Simulation summary

low quartz (silica) by HSE06@PBE -> computed direct band gap 7.971 eV; vs expt.: SiO2 (P42/mnm): optical gap = 8.75 eV (single crystal, 290 K, optical absorption threshold)
MgCaF4 (P4/mmm, no. 123), ε_biax = +2% in the (100) plane by PBE0@PBE -> computed direct band gap 9.119 eV
Cd5SeTe4 (I-4) by HSE06@PBE -> computed direct band gap 1.414 eV; vs expt.: Cd5SeTe4 (alloy, F-43m): band gap = 1.43 eV (photoluminescence)
ZrHfS4 (P-3m1, no. 164) by GW (G0W0 from PBE) -> computed direct band gap 2.401 eV
GeSi3O8 (C2/m, no. 12), -1% [001] uniaxial strain by PBE+D3(BJ) -> computed direct band gap 4.052 eV
AlAgK2Cl6 (Fm-3m, no. 225), ε_biax = +1.6% in the (001) plane by GLLB-SC -> computed direct band gap 4.299 eV
diamond (carbon), under 8 GPa by PBE -> computed direct band gap 5.625 eV; vs expt.: C (diamond, Fd-3m) at ambient pressure: smallest direct gap = 7.2 eV (298 K)
GaSc2N3 (P3m1, no. 156), ordered P3m1 structure with 17% unlike-atom pairs by HSE03 -> computed direct band gap 3.399 eV
Li2TaNbO6 (P4/m) by GW (G0W0 from PBE) -> computed direct band gap 3.453 eV
MoW2S3Se3, freestanding sheet, +1.2% in-plane uniaxial strain perpendicular to the shortest lattice vector by HSE06@PBE -> computed direct band gap 2.278 eV
Al2ScGaO6 (R3, no. 146), ε_biax = -1.6% in the (11-20) plane by PBE -> computed direct band gap 4.600 eV
α-mercurous molybdate (C2/c, no. 15) by HSE06@PBE -> computed direct band gap 2.688 eV